First-principles data

PBEsol run on CdO in I4/m finished: cell volume per atom = 19.1 Å³/atom [observed: CdO (Fm-3m): volume = 12.94 Å³/atom (diffraction)]
HSE06 run on CaNi4GeP2 in P4/mmm finished: cell volume per atom = 13.7 Å³/atom
LDA run on ordered Mg0.25Zn0.75S in P-43m, -4.5% biaxial strain parallel to (001) finished: cell volume per atom = 18.6 Å³/atom
BEEF-vdW run on SrYAgSe3 in Cmcm finished: cell volume per atom = 26.6 Å³/atom